How well do first-principles methods describe Ca3NSb (Pm-3m)?

Lattice constant a. Experiment gives 4.854 Å (cubic antiperovskite). Calculations give 4.873 Å with DFT-PBE and 4.81 Å with DFT-PBEsol.

Volume. Measurements give 22.87 Å³/atom (diffraction). Calculations give 22.73 Å³/atom with the RPA on the volume (on r²SCAN's orbitals), 22.26 Å³/atom with DFT-PBEsol, 22.42 Å³/atom with PBE+D3(BJ), 22.77 Å³/atom with DFT-r2SCAN, 22.81 Å³/atom with AFQMC on the volume (with the RPA's size correction and r²SCAN's curve), 22.79 Å³/atom with DFT-HSE06, 21.43 Å³/atom with DFT (LDA), 23.07 Å³/atom with MACE-MPA-0 (machine-learned potential), 22.38 Å³/atom with PBE+D3, 22.81 Å³/atom with AFQMC on the volume (with the RPA's size correction), 22.94 Å³/atom with PW91, 22.19 Å³/atom with PET-OMat-S+D3(BJ) (machine-learned potential), 23.15 Å³/atom with DFT-PBE and 22.26 Å³/atom with WC.